crystal & space group & system & method & remark & result & measured \\
\hline
trigonal Br6 Cs1 Hg1 La1 & P312, No. 149 & under 1 GPa & HSE06 & - & cell parameter a 7.492 angstrom; cell parameter along the c axis 7.395 angstrom; density 4.397 g/cm3; avg. NN distance r_NN 2.911 angstrom & - \\
CsScS2 & P63/mmc & - & HSE06 & - & cell parameter a 3.878 angstrom; cell parameter along the c axis 15.84 angstrom; density 3.895 g/cm3; avg. NN distance r_NN 2.825 angstrom; min. S–1NN distance 2.627 angstrom; first-shell S bond distance (max.) 2.627 angstrom & - \\
trigonal Br1 Cl1 V1 & P3m1, No. 156 & - & r2SCAN+D3(BJ) & not the ground state & cell parameter a 3.711 angstrom; cell parameter along the c axis 5.916 angstrom; density 3.914 g/cm3; avg. NN distance r_NN 2.545 angstrom & - \\
LiYS2 & P4/mmm & - & r²SCAN & - & cell parameter a 3.910 angstrom; cell parameter along the c axis 5.298 angstrom; density 3.280 g/cm3; avg. NN distance r_NN 2.649 angstrom & - \\
half-Heusler NbIrGe & F-43m & -1.5% uniaxial strain along [111] & r²SCAN & - & cell parameter a 5.975 angstrom; density 11.14 g/cm3; avg. NN distance r_NN 2.567 angstrom; min. Ge–1NN distance 2.569 angstrom; first-shell Ge bond distance (max.) 2.594 angstrom; mean ε_trans 0.439 % & - \\
Y2SiS & C2/m & - & r²SCAN & - & cell parameter a 5.706 angstrom; unit cell dimension b 5.706 angstrom; cell parameter along the c axis 5.693 angstrom; density 4.264 g/cm3; avg. NN distance r_NN 2.846 angstrom; average nearest-neighbor distance around S (CN = 6) 2.851 angstrom & - \\
monoclinic indium orthoniobate & - & - & HSE06 & - & cell parameter a 4.843 angstrom; unit cell dimension b 5.791 angstrom; cell parameter along the c axis 5.140 angstrom; density 6.261 g/cm3; avg. NN distance r_NN 1.946 angstrom; β angle of the conventional unit cell 91.11 deg & a = 4.836, b = 5.771, c = 5.144 Å (powder X-ray diffraction, on the paper's own axes) \\
HfZrMoIr & F-43m & - & r²SCAN & - & cell parameter a 6.563 angstrom; density 13.11 g/cm3; avg. NN distance r_NN 2.842 angstrom & - \\
orthorhombic Al3 As1 In1 P3 & Pmm2, No. 25 & under 4.5 GPa & r²SCAN & - & cell parameter a 3.916 angstrom; unit cell dimension b 3.916 angstrom; cell parameter along the c axis 11.08 angstrom; density 3.554 g/cm3; avg. NN distance r_NN 2.372 angstrom; min. P–1NN distance 2.341 angstrom & - \\
monoclinic Ir3 Ni1 Ru2 Sc6 & C2/m, No. 12 & under uniaxial strain of +3% in the [010] direction & r²SCAN & - & cell parameter a 8.945 angstrom; unit cell dimension b 6.611 angstrom; cell parameter along the c axis 7.076 angstrom; density 9.272 g/cm3; avg. NN distance r_NN 2.773 angstrom; min. Ir–1NN distance 2.773 angstrom & - \\
rhombohedral F6 Na1 Rh1 & R3̄, No. 148 & - & r²SCAN & - & cell parameter a 5.143 angstrom; cell parameter along the c axis 14.72 angstrom; density 3.545 g/cm3; avg. NN distance r_NN 1.919 angstrom; min. Rh–1NN distance 1.867 angstrom; first-shell Rh bond distance (max.) 1.867 angstrom & a = 5.24, c = 14.62 Å (powder XRD) \\
tetragonal O6 Ru1 Ta1 V1 & P4₂nm, No. 102 & - & r²SCAN & doubtful & cell parameter a 4.662 angstrom; cell parameter along the c axis 8.885 angstrom; density 7.378 g/cm3; avg. NN distance r_NN 1.943 angstrom & - \\
monoclinic Cu2 Sc1 Te4 Y1 & P2/m, No. 10 & - & r²SCAN & - & cell parameter a 6.877 angstrom; unit cell dimension b 4.271 angstrom; cell parameter along the c axis 7.453 angstrom; density 5.857 g/cm3; avg. NN distance r_NN 2.692 angstrom; β angle of the conventional unit cell 92.66 deg & - \\
D022 TaNi₃ & I4/mmm, No. 139 & - & r²SCAN & - & cell parameter a 3.599 angstrom; cell parameter along the c axis 7.414 angstrom; density 12.35 g/cm3; avg. NN distance r_NN 2.545 angstrom; min. Ni–1NN distance 2.545 angstrom; first-shell Ni bond distance (max.) 2.583 angstrom & a = 3.627, c = 7.455 Å (diffraction) \\
monoclinic O8 Si3 Sn1 & P2/m, No. 10 & - & r²SCAN & - & cell parameter a 4.301 angstrom; unit cell dimension b 2.804 angstrom; cell parameter along the c axis 8.745 angstrom; density 5.212 g/cm3; avg. NN distance r_NN 1.806 angstrom; β angle of the conventional unit cell 90.33 deg & - \\
tetragonal Ag1 Hg2 In1 Te4 & I4̄2m, No. 121 & - & r²SCAN & - & cell parameter a 6.545 angstrom; cell parameter along the c axis 12.99 angstrom; density 6.769 g/cm3; avg. NN distance r_NN 2.809 angstrom & - \\
orthorhombic Hf1 Pd1 Pt1 Rh1 & Pmmm, No. 47 & - & r²SCAN & - & cell parameter a 3.917 angstrom; unit cell dimension b 3.948 angstrom; cell parameter along the c axis 4.029 angstrom; density 15.53 g/cm3; avg. NN distance r_NN 2.781 angstrom & - \\
rhombohedral Ca1 Pt3 Sr1 Zn1 & R3m, No. 160 & under uniaxial strain of +0.75% in the [11̄00] direction & r²SCAN & - & cell parameter a 5.653 angstrom; cell parameter along the c axis 12.53 angstrom; density 11.23 g/cm3; avg. NN distance r_NN 2.786 angstrom; min. Sr–1NN distance 3.095 angstrom; first-shell Sr bond distance (max.) 3.425 angstrom & - \\
orthorhombic Ca1 I4 Sr1 & Cmmm, No. 65 & - & r²SCAN & - & cell parameter a 10.72 angstrom; unit cell dimension b 10.73 angstrom; cell parameter along the c axis 4.791 angstrom; density 3.828 g/cm3; avg. NN distance r_NN 3.171 angstrom; average nearest-neighbor distance around Sr (CN = 6) 3.277 angstrom & - \\
TiZrTaSe6 & P3m1 & +1.5% biaxial strain in the (0001) plane & r2SCAN+rVV10 & - & cell parameter a 3.663 angstrom; cell parameter along the c axis 18.35 angstrom; density 6.183 g/cm3; avg. NN distance r_NN 2.623 angstrom; min. Se–1NN distance 2.575 angstrom; first-shell Se bond distance (max.) 2.670 angstrom & - \\
chalcopyrite ZGP & I4̄2d, No. 122 & - & r²SCAN & - & cell parameter a 5.445 angstrom; cell parameter along the c axis 10.73 angstrom; density 4.177 g/cm3; avg. NN distance r_NN 2.339 angstrom & a = 5.46, c = 10.76 Å (chalcopyrite), density = 4.17 g/cm³ (chalcopyrite) \\
tetragonal Ca1 In2 La4 N2 Sr1 & I4/mmm, No. 139 & under uniaxial strain of +2.4% in the [110] direction & r²SCAN & - & cell parameter a 7.324 angstrom; cell parameter along the c axis 10.16 angstrom; density 5.737 g/cm3; avg. NN distance r_NN 2.757 angstrom; min. Ca–1NN distance 2.467 angstrom; first-shell Ca bond distance (max.) 2.467 angstrom & - \\
monoclinic hafnium dioxide & C2/m, No. 12 & - & r²SCAN & - & cell parameter a 6.068 angstrom; unit cell dimension b 8.866 angstrom; cell parameter along the c axis 5.678 angstrom; density 8.033 g/cm3; avg. NN distance r_NN 2.048 angstrom; β angle of the conventional unit cell 121.3 deg & HfO2 (phase not stated): density = 10.2 g/cm³ \\
tetragonal Mo1 Pt4 W1 & P4/mmm, No. 123 & - & r²SCAN & - & cell parameter a 2.767 angstrom; cell parameter along the c axis 11.97 angstrom; density 19.20 g/cm3; avg. NN distance r_NN 2.732 angstrom; average nearest-neighbor distance around W (CN = 12) 2.743 angstrom & - \\
monoclinic Mg4 S5 Sr1 & C2/m, No. 12 & - & r²SCAN & - & cell parameter a 12.60 angstrom; unit cell dimension b 3.794 angstrom; cell parameter along the c axis 9.410 angstrom; density 2.923 g/cm3; avg. NN distance r_NN 2.590 angstrom; β angle of the conventional unit cell 119.3 deg & - \\
SC16 gallium(III) arsenide & Pa3̄, No. 205 & - & r²SCAN & - & cell parameter a 6.961 angstrom; density 5.696 g/cm3; avg. NN distance r_NN 2.413 angstrom & GaAs (F-43m): density = 5.34 g/cm³ (single crystal) \\
trigonal Al1 Ga1 In1 N3 & P3m1, No. 156 & (112̄0) in-plane biaxial strain of -3% & r²SCAN & - & cell parameter a 3.209 angstrom; cell parameter along the c axis 7.839 angstrom; density 5.875 g/cm3; avg. NN distance r_NN 1.908 angstrom; min. In–1NN distance 2.060 angstrom; first-shell In bond distance (max.) 2.142 angstrom & - \\
tetragonal Ge3 Rh1 Sr1 & I4mm, No. 107 & under 10 GPa & r²SCAN & - & cell parameter a 4.312 angstrom; cell parameter along the c axis 9.881 angstrom; density 7.384 g/cm3; avg. NN distance r_NN 2.545 angstrom; min. Ge–1NN distance 2.364 angstrom; first-shell Ge bond distance (max.) 2.631 angstrom & - \\
tetragonal In2 Nb1 Ti3 & P4/mmm, No. 123 & under 10 GPa & r²SCAN & - & cell parameter a 3.243 angstrom; cell parameter along the c axis 9.813 angstrom; density 7.500 g/cm3; avg. NN distance r_NN 2.793 angstrom; mean distance d_avg of the 8 nearest atoms from the Nb site 2.723 angstrom & - \\
trigonal Hg1 Mg1 S2 & P3m1, No. 156 & under uniaxial strain of +1.5% in the [11̄00] direction & HSE06 & - & cell parameter a 4.153 angstrom; cell parameter along the c axis 13.23 angstrom; density 4.911 g/cm3; avg. NN distance r_NN 2.494 angstrom; min. S–1NN distance 2.453 angstrom; first-shell S bond distance (max.) 2.571 angstrom & - \\
KRh2P2 & I4/mmm & - & r²SCAN & - & cell parameter a 3.900 angstrom; cell parameter along the c axis 13.13 angstrom; density 5.102 g/cm3; avg. NN distance r_NN 2.544 angstrom & a = 3.884, c = 12.986 Å (diffraction) \\
rhombohedral Ga3 Mg2 Ru1 & R3̄m, No. 166 & (0001) in-plane biaxial strain of -2% & r²SCAN & - & cell parameter a 5.130 angstrom; cell parameter along the c axis 12.56 angstrom; density 6.243 g/cm3; avg. NN distance r_NN 2.689 angstrom; min. Ga–1NN distance 2.565 angstrom; first-shell Ga bond distance (max.) 3.051 angstrom & - \\